Within HSE06, the point defect Na_Li in LiNbO3-type LiUO₃ (1 out of 8) (remark: doubtful) is found to have a calculated widest band gap in the vicinity of the Fermi level of 3.447 eV.

Within HSE06, Ru substituting for Sn in Cu2ZnSnS4 (I-42m) (1 in 4) is found to have a calculated widest band gap in the vicinity of the Fermi level of 1.104 eV and a calculated ε(lowest unoccupied) − ε(highest occupied) of 1.104 eV.

Within LDA, In substituting for Ni in Rb2CdNiF6 (Fm-3m) (1 in 4) (remark: not the ground state; doubtful) is found to have a calculated widest band gap in the vicinity of the Fermi level of 0.392 eV.

In2Al5P4Sb3 (Cm) was studied in HSE06, where its calculated widest band gap in the vicinity of the Fermi level equals 1.121 eV and its calculated ε(lowest unoccupied) − ε(highest occupied) equals 1.121 eV.

Within HSE06, Zn substituting for Ga (site 1 of 2) in Ga2Al4P3As3 (P3m1) (1 in 8) is found to have a calculated widest band gap in the vicinity of the Fermi level of 1.773 eV and a calculated ε(lowest unoccupied) − ε(highest occupied) of 0.000 eV.

Within HSEsol, a 2D sheet of RhAlCl₆ is found to have a calculated widest band gap in the vicinity of the Fermi level of 3.675 eV and a calculated ε(lowest unoccupied) − ε(highest occupied) of 3.675 eV.

Si substituting for Sb (site 3 of 6) in InGa2Sb3 (P3m1) (1 in 18) was studied in HSE06, where its calculated widest band gap in the vicinity of the Fermi level equals 0.345 eV and its calculated ε(lowest unoccupied) − ε(highest occupied) equals 0.000 eV.

Within HSE06, the neutral point defect V_Cs (next to 1 P) in Cs₂Sr₂PAs (P4mm) (supercell of 24 atoms) (remark: doubtful: the moment doesn't fit the electron count, so bands are partly filled on this k-mesh) is found to have a calculated widest band gap in the vicinity of the Fermi level of 1.598 eV, a calculated ε(lowest unoccupied) − ε(highest occupied) of 0.000 eV, a M_tot per cell of 0.750 Bohr magnetons and a largest single-site spin moment (m_max) of 0.335 Bohr magnetons.

The point defect Ge_Si (site 5 of 5) in ordered Sn₀.₁₂₅Si₀.₈₇₅C (Pmm2) (3.57% Ge doping) was studied in r²SCAN, where its calculated widest band gap in the vicinity of the Fermi level equals 1.326 eV and its calculated ε(lowest unoccupied) − ε(highest occupied) equals 1.326 eV.

Experimentally, undoped GdAlO3 (Pnma) has an optical gap of 7.08 eV (host exciton energy). Within HSE06, the neutral point defect V_O (5-fold site) in gadolinium aluminate (Imma) (supercell of 40 atoms) is found to have a calculated widest band gap in the vicinity of the Fermi level of 3.270 eV, a calculated ε(lowest unoccupied) − ε(highest occupied) of 2.179 eV, a M_tot per cell of 56 Bohr magnetons and a largest single-site spin moment (m_max) of 6.976 Bohr magnetons.

Al substituting for Sn in SnSi9 (I-4) (1 in 4) was studied in PBEsol, where its calculated widest band gap in the vicinity of the Fermi level equals 0.465 eV and its calculated ε(lowest unoccupied) − ε(highest occupied) equals 0.000 eV.

Within HSE06, the neutral point defect V_Ga in In₃GaS₃Se₃ (R3) (supercell of 40 atoms) (remark: doubtful: a missing or small moment may come from starting with too little spin, or none) is found to have a calculated widest band gap in the vicinity of the Fermi level of 0.571 eV and a calculated ε(lowest unoccupied) − ε(highest occupied) of 0.000 eV.

The point defect S_O in cubic antiperovskite K₃OBr (25% S doping) was studied in HSE06, where its calculated widest band gap in the vicinity of the Fermi level equals 2.225 eV and its calculated ε(lowest unoccupied) − ε(highest occupied) equals 2.225 eV.

Measurements on ZnO (F-43m) find a band gap of 3.27 eV (zinc blende). Within HSE06, zinc-blende ZnO is found to have a calculated widest band gap in the vicinity of the Fermi level of 2.410 eV and a calculated ε(lowest unoccupied) − ε(highest occupied) of 2.410 eV.

A 2D sheet of tungsten(VI) dichloride dioxide was studied in HISS, where its calculated widest band gap in the vicinity of the Fermi level equals 3.669 eV and its calculated ε(lowest unoccupied) − ε(highest occupied) equals 3.669 eV.

Rb₂MgCl₂Br₂ (I4/mmm) was studied in HSE06, where its calculated widest band gap in the vicinity of the Fermi level equals 5.608 eV and its calculated ε(lowest unoccupied) − ε(highest occupied) equals 5.608 eV.

Within HSE06, the neutral point defect V_Cd (site 1 of 5) in Cd₅Zn₃Se₂Te₆ (R3m) (supercell of 48 atoms) (remark: doubtful: the run may have ended in a false, metastable or unconverged electronic or spin state) is found to have a calculated widest band gap in the vicinity of the Fermi level of 0.641 eV, a calculated ε(lowest unoccupied) − ε(highest occupied) of 0.000 eV, a M_tot per cell of 0.000 Bohr magnetons and a largest single-site spin moment (m_max) of 0.045 Bohr magnetons.

A 2D sheet of Bi₂SSe₂ was studied in GAM, where its calculated widest band gap in the vicinity of the Fermi level equals 1.145 eV and its calculated ε(lowest unoccupied) − ε(highest occupied) equals 1.145 eV.

Within r²SCAN+D3(BJ), the neutral point defect V_Se (site 1 of 5) in Zr₂Sn₃S₅Se₅ (P3m1) (supercell of 45 atoms) is found to have a calculated widest band gap in the vicinity of the Fermi level of 0.528 eV and a calculated ε(lowest unoccupied) − ε(highest occupied) of 0.528 eV.

The neutral point defect V_O in TiRuO₃ (R-3) (supercell of 40 atoms) was studied in evGW@r²SCAN, where its calculated widest band gap in the vicinity of the Fermi level equals 1.256 eV and its calculated ε(lowest unoccupied) − ε(highest occupied) equals 1.256 eV.

Vanadium on the Zn site in monoclinic zinc tungstate (1 out of 4) was studied in DD-r²SCANH, where its calculated widest band gap in the vicinity of the Fermi level equals 2.898 eV, its calculated ε(lowest unoccupied) − ε(highest occupied) equals 1.713 eV, its M_tot per cell equals 3 Bohr magnetons and its largest single-site spin moment (m_max) equals 2.511 Bohr magnetons.

The point defect Hg_Zn in BaZn₂Si₂O₇ (Cmcm) (25% Hg doping) was studied in LDA, where its calculated widest band gap in the vicinity of the Fermi level equals 2.507 eV and its calculated ε(lowest unoccupied) − ε(highest occupied) equals 2.507 eV.

A neutral H interstitial in TiSn4Se10 (P-3m1) (45-atom cell) was studied in HSE06+D3(BJ), where its calculated widest band gap in the vicinity of the Fermi level equals 0.597 eV and its calculated ε(lowest unoccupied) − ε(highest occupied) equals 0.000 eV.

Within HSEsol, Li₂MnI₅ (Cm) is found to have a calculated widest band gap in the vicinity of the Fermi level of 1.810 eV, a calculated ε(lowest unoccupied) − ε(highest occupied) of 0.356 eV and a largest single-site spin moment (m_max) of 4.164 Bohr magnetons.

Experimentally, CuBS2 (I-42d) has an optical gap of 3.61 eV (at an unstated temperature, by diffuse reflectance, on a powder). Within HSE06, the point defect Mn_B in CuBS₂ (I-42d) (1 out of 8) is found to have a calculated widest band gap in the vicinity of the Fermi level of 2.291 eV, a calculated ε(lowest unoccupied) − ε(highest occupied) of 0.000 eV, a M_tot per cell of 4 Bohr magnetons and a largest single-site spin moment (m_max) of 4.120 Bohr magnetons.

Within HSE06, the neutral point defect V_Cu in Ba₃Mg₂Cu₂Sb₄ (P-3m1) (supercell of 44 atoms) (remark: doubtful: the k-mesh, or the interpolation on it, may be too coarse) is found to have a calculated widest band gap in the vicinity of the Fermi level of 0.577 eV.

Within BLYP, a neutral As vacancy (site 1 of 3) in In5AlAs6 (P31m) (36-atom cell) is found to have a calculated widest band gap in the vicinity of the Fermi level of 0.227 eV and a calculated ε(lowest unoccupied) − ε(highest occupied) of 0.000 eV.

Within PBEsol, CaPdF4 (I4/mcm) is found to have a calculated widest band gap in the vicinity of the Fermi level of 2.171 eV and a calculated ε(lowest unoccupied) − ε(highest occupied) of 1.070 eV.

The point defect Si_In (site 1 of 2) in MgIn₂HfO₆ (R3) (1 out of 8) was studied in HSE06, where its calculated widest band gap in the vicinity of the Fermi level equals 3.909 eV and its calculated ε(lowest unoccupied) − ε(highest occupied) equals 0.000 eV.

In the lab, undoped BaHgSnS4 (Ama2) shows a band gap of 2.77 eV (powder). The neutral point defect V_Hg in BaHgSnS₄ (Ama2) (supercell of 28 atoms) was studied in WC (remark: doubtful: the moment doesn't fit the electron count, so bands are partly filled on this k-mesh), where its calculated widest band gap in the vicinity of the Fermi level equals 1.696 eV and its calculated ε(lowest unoccupied) − ε(highest occupied) equals 0.000 eV.

Within r²SCAN, the point defect Br_Te (next to 3 Ba, 2 Ca and 1 Sr) in Ba₂SrCaTe₄ (P2/m) (1 out of 16) is found to have a calculated widest band gap in the vicinity of the Fermi level of 1.987 eV and a calculated ε(lowest unoccupied) − ε(highest occupied) of 0.000 eV.

Within HISS, a neutral Te vacancy (site 2 of 9) in a sheet of Bi3InSb2Te9 (30-atom cell) is found to have a calculated widest band gap in the vicinity of the Fermi level of 0.782 eV.